First-principles data

In experiments on bulk AlPt (P213), the band gap is 0 eV (a metal, no gap). When a (110) slab of B2 AlPt (No. 221) (8.7 Å thick film) is calculated with DFT-PBEsol, the computed band gap Eg is 0.0 eV.
We ran DFT-HSE06 on trigonal PbAs₂O₆ (No. 162) and found that its computed band gap Eg is 3.4 eV.
Experiment gives HfS2 (P-3m1) a band gap of 1.96 eV (n-type). When a two-dimensional (2D) nanosheet of CdI2-type hafnium disulphide (5L) is calculated with PBE+D3(BJ), the computed band gap Eg is 1.0 eV.
We ran DFT-PBEsol on tetragonal In₂PN (No. 115) and found that its computed band gap Eg is 0.0 eV.
When a (111) slab of germanium (Ge) (H-passivated thin film, t = 16.6 Å) is calculated with DFT-PBE, the computed band gap Eg is 0.2 eV.
We ran HSE06@PBE on BeHgZnTe3 (Cm) and found that its computed band gap Eg is 1.7 eV.
Measurements on WTe2 (1T') find a band gap of 0.06 eV (monolayer, film, epitaxial, approximate, spin-orbit gap, STS and ARPES). When a two-dimensional (2D) nanosheet of 2H-tungsten telluride (No. 194) (2L) is calculated with DFT (LDA), the computed band gap Eg is 1.0 eV.
When a (100) slab of orthorhombic ordered Ga₀.₈Al₀.₂P (No. 44) (7.8 Å thick film) is calculated with PBE+D3, the computed band gap Eg is 1.3 eV.